Calculated properties

Mn2Fe5Ni3 in P2/m, no. 10 by DFT (PBEsol) (remark: doubtful) → volume per atom 10.6 A^3/atom
Pt3Pd5 in I-4m2, no. 119 by PET-OMat-S (machine-learned potential) → volume per atom 15.3 A^3/atom
BiSbS4 in P1, no. 1, P1 order with 50% unlike pairs by HSE06+D3 → volume per atom 24.4 A^3/atom
AgBi2S3Cl in P2_1/m, no. 11 by PET-OMAD-S (machine-learned potential) → volume per atom 22.6 A^3/atom; vs measured: volume 23.39 Å³/atom (diffraction)
Pt8Al in I4/mmm, no. 139 by MEAM (force field) → volume per atom 14.8 A^3/atom
FeGa4 in P4/mmm, no. 123 by r2SCAN meta-GGA (remark: doubtful) → volume per atom 17.0 A^3/atom
Ca4SSe3 in R-3m by MS-PBEl → volume per atom 26.3 A^3/atom
HfTiZr4Ga4 in P4/m, no. 83 by r2SCAN meta-GGA → volume per atom 19.4 A^3/atom